Simulation summary

Q: What does PBE give for silver barium fluoride (AgBaF4) (I4/mcm, no. 140)?
A: The site magnetic moment (max.) is 0.52 μB, the saturation magnetization is 0.00 T and the energy advantage of parallel spin alignment over the best alternative arrangement is -4 meV per magnetic atom.

Task: estimate the DD-r2SCANH with spin-orbit coupling result for Pb2MgB2O6 (R-3m, no. 166).
Answer: DD-r²SCANH Eg(min. direct) − Eg(fundamental) 0.35 eV

Q: What does HSE06 give for NaO4 (C2/m, no. 12)?
A: The net spin moment is 0.0 μB per atom.

Q: What does r²SCAN give for SrAlGeF (P3m1)?
A: The formation enthalpy is -1.8 eV atom⁻¹.

Task: estimate the r2SCAN+U+rVV10 result for NiMn6Cl14 (P-3).
Answer: D_calc 3.22 g/cc and energy relative to competing phases 24 meV per atom

Q: What does r2SCAN+U give for BaYMn2O5 (P4/nmm)?
A: The volume is 13 A^3/atom.
As measured, it has a volume of 13.08 Å³/atom (diffraction).

Task: estimate the HSE06 result for strontium lanthanum vanadium oxide (Sr2LaVO6) (Cmc2_1, no. 36).
Answer: computed direct gap Eg^dir 4.18 eV

Task: estimate the r2SCAN+rVV10 result for Tl2HgCl4 (P4/mmm).
Answer: D_calc 5.73 g/cc, energy relative to competing phases 91 meV per atom and cohesive energy Ec 2.52 eV atom⁻¹

Task: estimate the r2SCANh result for indium hafnium niobium oxide (InHf2NbO8) (P2, no. 3).
Answer: formation enthalpy -3.1 eV atom⁻¹

Q: What does r²SCAN give for HfGa2-type Al2Ti?
A: The computed band-gap energy is 0.0 eV.

Task: estimate the r2SCAN+rVV10 with independent particles and HSE06's gap result for lanthanum copper antimonide (La3Cu3Sb4) (I-43d, no. 220) (gap: HSE06, wavelength: 589, thickness: 500).
Answer: ε∞ (IPA) 20.64

Task: estimate the r2SCAN+rVV10 result for lanthanum copper cobalt oxide (La2CuCoO6) (R-3, no. 148).
Answer: net spin moment 0.2 μB per atom

Task: estimate the r²SCAN result for sodium tantalum selenide (NaTaSe2) (P6_3/mmc, no. 194).
Answer: D_calc 7.45 g/cc, energy relative to competing phases -10 meV per atom and cohesive energy Ec 4.62 eV atom⁻¹

Q: What does HSE06 give for Cu2SiSe2S (Cc, no. 9)?
A: The computed direct gap Eg^dir is 1.75 eV, the D_calc is 4.83 g/cc and the energy relative to competing phases is 24 meV per atom.

Q: What does PBE give for tantalum platinum silicide (Ta4Pt5Si4) (I4/m, no. 87)?
A: The formation enthalpy is -0.6 eV atom⁻¹.

Q: What does r2SCAN+D4 give for Hg5O4Cl2 (P-1)?
A: The computed band-gap energy is 1.8 eV.

Task: estimate the r2SCAN+rVV10 result for iron vanadium sulfide (Fe2VS4) (Cc, no. 9).
Answer: volume 17 A^3/atom

Task: estimate the r²SCAN result for copper thallium antimonide (Cu2TlSb2) (I4/mmm, no. 139).
Answer: net spin moment 0.0 μB per atom

Q: What does PBE give for SrB6 (Pm-3m)?
A: The compression modulus is 147 GPa.

Task: estimate the r2SCAN+rVV10 result for cesium lithium lutetium chloride (Cs2LiLuCl6) (Fm-3m, no. 225).
Answer: volume 27 A^3/atom

Q: What does r²SCAN give for vanadium rhodium germanide (VRh3Ge2) (P2_1/m, no. 11)?
A: The modulus of rigidity (G) is 65 GPa and the modulus of elasticity is 175 GPa.

Q: What does r²SCAN give for MnIrP (P4/nmm)?
A: The D_calc is 10.65 g/cc, the energy relative to competing phases is 169 meV per atom, the cohesive energy Ec is 5.04 eV atom⁻¹ and the Fermi-level density of states is 0.58 per eV per atom.

Q: What does r2SCAN+rVV10 give for NiBi3 (Pnma)?
A: The volume is 26 A^3/atom.

Task: estimate the r2SCAN+rVV10 result for potassium magnesium carbonate (R-3m, no. 166).
Answer: net spin moment 0.0 μB per atom

Q: What does r²SCAN give for vanadium chromium gallium silicide (VCr4GaSi2) (I4/mcm, no. 140)?
A: The net spin moment is 0.0 μB per atom.

Task: estimate the r²SCAN result for barium cadmium nitride (Ba3CdN) (Cmcm, no. 63).
Answer: computed band-gap energy 0.0 eV

Task: estimate the r²SCAN result for barium copper nitride (BaCuN) (I4/mmm, no. 139).
Answer: volume 21 A^3/atom
Measurements on BaCuN (C2/c) find a volume of 20.67 Å³/atom (diffraction).

Q: What does HSE06 give for calcium cadmium antimonide (CaCd2Sb2) (P-3m1, no. 164)?
A: The computed band-gap energy is 0.8 eV.

Q: What does r2SCAN+rVV10 give for NiSb2 (Pa-3)?
A: The D_calc is 8.24 g/cc, the energy relative to competing phases is 37 meV per atom, the cohesive energy Ec is 3.67 eV atom⁻¹ and the Fermi-level density of states is 0.28 per eV per atom.
In experiments on NiSb2 (marcasite, Pnnm), the density is 7.979 g/cm³ (298 K).

Task: estimate the r2SCAN+U result for cobalt oxyhydroxide (Pnma, no. 62) (without spin polarization).
Answer: D_calc 5.28 g/cc
In the lab, CoO(OH) (NaHF2 type, R-3m) shows a density of 4.92 g/cm³ (X-ray density, X-ray powder diffraction).

Q: What does r2SCAN+U give for KMn2F6 (Fm-3m)?
A: The D_calc is 3.36 g/cc and the Fermi-level density of states is 0.11 per eV per atom.

Task: estimate the PBE result for ScNiBe2 intermetallic (Cmcm, no. 63).
Answer: modulus of rigidity (G) 26 GPa and modulus of elasticity 70 GPa